{"compound": "BaSn2O3", "space_group": "C2/c", "method": "hybrid DFT (HSE06)", "theoretical Eg^dir [eV]": 2.280}
{"compound": "Ba2SrW2O9", "space_group": "R-3m", "system": "+1.12% shear strain between [1-100] and [0001]", "method": "SCAN0", "theoretical Eg^dir [eV]": 5.140}
{"compound": "CO2", "space_group": "No. 5", "system": "-3% biaxial strain in the (001) plane, other dimensions held", "method": "DFT (r2SCAN)", "theoretical Eg^dir [eV]": 8.873}
{"compound": "ScAlCO", "space_group": "No. 186", "method": "DFT (r2SCAN)", "theoretical Eg^dir [eV]": 2.677}
{"compound": "SnCl3Br", "space_group": "No. 31", "method": "revM11", "theoretical Eg^dir [eV]": 9.662}
{"compound": "CaIn2Te4", "space_group": "I-4", "method": "hybrid DFT (HSE06)", "theoretical Eg^dir [eV]": 2.080}
{"compound": "KTaO3", "space_group": "Pm-3m", "system": "-2.4% uniaxial strain along [001]", "experimental value": "unstrained KTaO3 (Pm-3m): smallest direct gap = 4.15 eV (295 K, spectroscopic ellipsometry)", "method": "DFT (r2SCAN)", "theoretical Eg^dir [eV]": 3.248}
{"compound": "NaMg2AlS4", "space_group": "No. 121", "method": "DFT (PBEsol)", "theoretical Eg^dir [eV]": 3.290}
{"compound": "Cd5OSe4", "space_group": "No. 119", "method": "DFT (r2SCAN)", "theoretical Eg^dir [eV]": 0.795}
{"compound": "Ca4N2HBr", "space_group": "No. 166", "method": "HSE12", "theoretical Eg^dir [eV]": 3.584}
{"compound": "NaSrInF6", "space_group": "No. 149", "method": "hybrid DFT (HSE06)", "theoretical Eg^dir [eV]": 7.868}
{"compound": "Cs5F4Cl", "space_group": "No. 12", "system": "+3.38% shear strain between [100] and [010]", "method": "DFT (r2SCAN)", "theoretical Eg^dir [eV]": 5.795}